Computed values

With SCC-DFTB (tight binding), we obtain for 4H-Ag (P6_3/mmc, hexagonal) (+3% shear strain between [0001] and [11-20]) a mean Fermi speed of 11.08 10⁵ m/s, a strain-induced change in total energy of 0.478 meV atom⁻¹ and a shear stress σs of 0.283 GPa.
With r²SCAN, we obtain for In (Fm-3m, cubic) (remark: doubtful) a mean Fermi speed of 14.98 10⁵ m/s.
Calculations on SnAsGe2 (Pmm2, orthorhombic) (at 4 GPa) with MS2 yield a mean Fermi speed of 9.781 10⁵ m/s.
With PBE+rVV10L, we obtain for MnTe (P63/mmc) (+0.5% biaxial strain in the (11-20) plane) a mean Fermi speed of 3.436 10⁵ m/s and a highest spin magnetic moment among all atomic sites of 3.725 Bohr magnetons. As measured, MnTe (P63/mmc) has an ordered moment of 4.62 μB (for Mn, at 2 K, by neutron diffraction, on a single crystal).
With LDA, we obtain for Ag2CdMg (P4/mmm, tetragonal) (remark: doubtful) a mean Fermi speed of 13.31 10⁵ m/s.
Calculations on Heusler TiCo2Sn (Fm-3m) with GGA-PBE yield a mean Fermi speed of 3.410 10⁵ m/s, a highest spin magnetic moment among all atomic sites of 1.052 Bohr magnetons, a direction-averaged Drude plasma frequency of 2.695 eV and a direction-averaged resistivity scaling figure of merit (ρ0λ) of 26.91 10⁻¹⁶ Ω m². As measured, it has an ordered moment of 1.03 μB (for Co, Moment per Co).
Calculations on L12 AuCu3 (+1.6% biaxial strain in the (001) plane, other dimensions held) with GGA-PBE (remark: doubtful) yield a mean Fermi speed of 8.341 10⁵ m/s.
Calculations on Sb (Pm-3m) (at 1 GPa) with r²SCAN yield a mean Fermi speed of 16.73 10⁵ m/s, a Hill shear modulus of 28.18 GPa, a Young's modulus E in the Hill approximation of 74.39 GPa, an elastic stiffness constant C11 of 163.5 GPa, an elastic stiffness constant C12 of 21.45 GPa and an elastic stiffness constant C44 of 13.44 GPa. In the lab, Sb (A7, R-3m) at ambient pressure shows a shear modulus of 20.7 GPa. In the lab, Sb (rhombohedral, R-3m) at ambient pressure shows a Young's modulus of 78 GPa.
With r2SCAN+D3(BJ), we obtain for YbSi (Cmcm, orthorhombic) (+1.6% uniaxial strain along [100]) (remark: doubtful) a mean Fermi speed of 3.642 10⁵ m/s.
Calculations on FeRhAl2 (Fm-3m) with r²SCAN yield a mean Fermi speed of 5.242 10⁵ m/s, a Hill shear modulus of 128.7 GPa, a Young's modulus E in the Hill approximation of 319.0 GPa, an elastic stiffness constant C11 of 360.4 GPa, an elastic stiffness constant C12 of 126.3 GPa and an elastic stiffness constant C44 of 137.0 GPa.
With LDA, we obtain for Sn2AsBr (Amm2) (at 0.5 GPa) a mean Fermi speed of 4.908 10⁵ m/s.
Calculations on hcp Au (P63/mmc) (+0.8% biaxial strain in the (11-20) plane) with r²SCAN yield a mean Fermi speed of 13.66 10⁵ m/s.
Calculations on Li2ScTa (Pmm2, orthorhombic) (-0.75% uniaxial strain along [100]) with GGA-PBEsol yield a mean Fermi speed of 3.225 10⁵ m/s, a strain-induced change in total energy of 0.346 meV atom⁻¹ and a uniaxial tensile stress (negative in compression) of -0.702 GPa.
With PW91, we obtain for PtTe2 (P-3m1, trigonal) (remark: doubtful) a mean Fermi speed of 5.406 10⁵ m/s.
With LDA, we obtain for NiZn (P-6m2, hexagonal) (remark: doubtful) a mean Fermi speed of 4.370 10⁵ m/s.
Calculations on LaGaGe (P-6m2, hexagonal) with GGA-PBEsol yield a mean Fermi speed of 4.485 10⁵ m/s.
With GGA-PBEsol, we obtain for NiAl2 (P-3m1, trigonal) (+1.5% biaxial strain in the (0001) plane, other dimensions held) (remark: doubtful) a mean Fermi speed of 5.756 10⁵ m/s.
Calculations on AuCuSnBi (P3m1, trigonal) with WC (remark: doubtful) yield a mean Fermi speed of 7.885 10⁵ m/s.
With GGA-PBE, we obtain for NbAlN2 (P-3m1, trigonal) (-1.2% biaxial strain in the (0001) plane) (remark: doubtful) a mean Fermi speed of 4.446 10⁵ m/s.
With SCAN, we obtain for CaAg (Cmcm) a mean Fermi speed of 5.834 10⁵ m/s.
Calculations on ZnAl (Fd-3m) with WC yield a mean Fermi speed of 13.49 10⁵ m/s.
With r²SCAN, we obtain for WMoN2 (P3m1, trigonal) (-3% biaxial strain in the (10-10) plane) (remark: doubtful: the k-mesh, or the interpolation on it, may be too coarse) a mean Fermi speed of 3.475 10⁵ m/s.
Calculations on Hg2Bi (P6/mmm) with LAK yield a mean Fermi speed of 9.248 10⁵ m/s.
With PBE+D3, we obtain for BiSb (Fm-3m) a mean Fermi speed of 6.783 10⁵ m/s.
Calculations on In2AuBi (F-43m, cubic) (on the lattice of Li2AuBi) with PBE+D3(BJ) (remark: doubtful) yield a mean Fermi speed of 8.268 10⁵ m/s.
With AM05, we obtain for NbSiCSn (P3m1) (remark: doubtful) a mean Fermi speed of 2.879 10⁵ m/s.
With GGA-PBEsol, we obtain for L12 Ni3Pt (remark: doubtful) a mean Fermi speed of 2.358 10⁵ m/s.
Calculations on Mg (Im-3m, cubic) with rev-vdW-DF2 (remark: doubtful) yield a mean Fermi speed of 12.80 10⁵ m/s.
Calculations on Cu3Au-type PdCu3 (-1% biaxial strain in the (001) plane) with WC+SOC (remark: doubtful) yield a mean Fermi speed of 6.935 10⁵ m/s.
With GGA-PBE, we obtain for Li3Pd (I4/mmm, tetragonal) (remark: doubtful) a mean Fermi speed of 6.975 10⁵ m/s.
With r2SCAN+rVV10, we obtain for L12 TiPd3 a mean Fermi speed of 2.717 10⁵ m/s.
Calculations on AgCu2Sn (P3m1, trigonal) with vdW-DF-cx yield a mean Fermi speed of 10.11 10⁵ m/s.